DFT results

crystal  symmetry  system  lab value  functional  remark  result
Mg2ZnO3  Immm  (001) surface, 13.6 Å film  -  PBE  -  ionization energy 4.38 eV
wurtzite ZnS  -  neutral point defect O_i, supercell size: 36 atoms, chemical potential limit: Zn-rich  -  SevenNet-l3i5 (machine-learned potential)  -  formation energy 0.30 eV
Sc4AlN5  Immm  -  -  HSE03  -  calculated band gap 1.05 eV
ReRu  R-3m  neutral Re vacancy, 32-atom cell  -  PBEsol  -  mean outward shift of the defect site's first shell of neighbours -0.051 Å; largest shift of a host atom 0.058 Å
In3PAsSb  P3m1  (11-20) surface, 4.4 Å thin film  -  HSE03  -  electron affinity 3.43 eV
ReSSe  R3m  -  -  r2SCAN+rVV10  -  density of states within about 0.4 eV of the Fermi level 0.645 states/eV per atom
TiCd  P4/nmm  (100) surface, 7.2 Å thin film  -  PET-OMat-S (machine-learned potential)  -  surface energy 1.26 J/m²
Ti2CN  Pmmn  neutral point defect V_C, vs. pure elements, 32 atoms/cell  -  r2SCAN  -  formation energy 1.31 eV
B2 CoFe  -  -  ordered moment = 2.8 μB (for Fe, ordered alloy, approximate, neutron diffraction and magnetization)  WC  -  density of states within about 0.4 eV of the Fermi level 0.705 states/eV per atom; spin polarisation near the Fermi level -54.14 %; largest spin moment on one atom 2.802 μB
beta-Ge3N4  P63/m  neutral point defect Cu_i, 28-atom supercell  -  LDA  -  largest shift of a host atom 0.439 Å
Pt2NiCu9  P4/mmm  -  -  EAM (force field)  -  elastic constant C44 88.03 GPa
K2NaInP2  C2/c  point defect Pb_In, substitution level 1/4  -  PBE+D3(BJ)  doubtful: it includes the strain energy of another functional's geometry  substitution energy 1.23 eV
Ba2Si  Fm-3m  (111) surface, 18.5 Å thin film  -  PBEsol  -  ionization energy 1.97 eV
fcc Co  -  point defect Cu_Co, substitution level 1/27  -  PBE  -  substitution energy 0.37 eV
GeSb2S2Te2  R3m  ultrathin sheet, 1L nanosheet  -  HSE06  doubtful  ionization energy 6.67 eV
ordered Sc0.5In0.5N  P4/mmm  (110) surface, 11.3 Å thin film  -  revPBE  -  calculated band gap 0.23 eV
GeBiSbTe4  R3m  ultrathin sheet, 2-layer slab  -  HSE06  doubtful  work function 4.07 eV
Na2HCl  R-3m  (11-20) surface, 7.4 Å thin film  -  PBEsol  -  distance between the film's outermost nuclei 6.244 Å; shortest distance between two atoms 2.240 Å
YTiSi  P4/nmm  (100) surface, 10.1 Å thin film  -  PET-OMat-S (machine-learned potential)  -  surface energy 1.51 J/m²
ordered Sn0.125Si0.875C  Pm  neutral point defect V_Si (site 7 of 7), vs. pure elements, 32 atoms/cell  -  PBE+D3  doubtful: it includes the strain energy of another functional's geometry  formation energy 7.05 eV
ordered W0.25Mo0.75Se2  P-6m2  point defect Sc_Mo (site 2 of 2), substitution level 1/9  -  PBE+D3(BJ)  -  lattice constant a 3.311 Å; lattice constant c 25.22 Å; mean distance from the doped site to its 6 nearest neighbours 2.618 Å; change in volume per atom 1.208 %
HfN  P63/mmc  neutral Hf vacancy, 36-atom cell, Hf-rich  -  PBEsol  -  formation energy 4.01 eV
TiSi5C6  P3m1  neutral point defect V_C (site 5 of 6), vs. pure elements, 48 atoms/cell  -  PBEsol  -  formation energy 3.38 eV
body-centered tetragonal ZnO  -  neutral point defect V_O, biaxially strained by +3% in the (001) plane, supercell of 32 atoms, oxygen-rich  -  PBEsol  -  formation energy 3.91 eV
BaCd2P2  P-3m1  -  -  PET-OMAD-S (machine-learned potential)  -  volume 24.8 Å³ per atom
M'-YTaO4  P2/c  (010) surface, 5.5 Å thin film  bulk YTaO4 (C2/c): optical gap = 5.0 eV (single crystal, absorption edge from Tauc plots of polarized transmittance)  LDA  -  calculated smallest direct gap 4.538 eV
TiTaNbC3  P3m1  neutral Ta-on-Nb antisite, 24-atom cell, from the pure elements  -  PBE  -  formation energy -0.10 eV
ε-TiH2  -  (101) surface, 5.1 Å thin film  -  LDA  doubtful: it includes the strain energy of another functional's geometry  surface energy 1.76 J/m²
half-Heusler MgCuSn  -  neutral point defect B_i, 24-atom supercell  -  r2SCAN  -  largest shift of a host atom 0.468 Å
PdNiGeSi  Pmn21  (100) surface, 10.3 Å film  -  PBEsol  -  density of states within about 0.2 eV of the Fermi level 0.362 states/eV per atom
FeB-type TiSi  Pnma  (100) surface, 9.8 Å thin film  -  LDA  -  density of states within about 0.2 eV of the Fermi level 0.599 states/eV per atom
PbS  -  (001) film, about 12 Å thick, with Hg for the outermost Pb  -  rev-vdW-DF2  -  work function 5.65 eV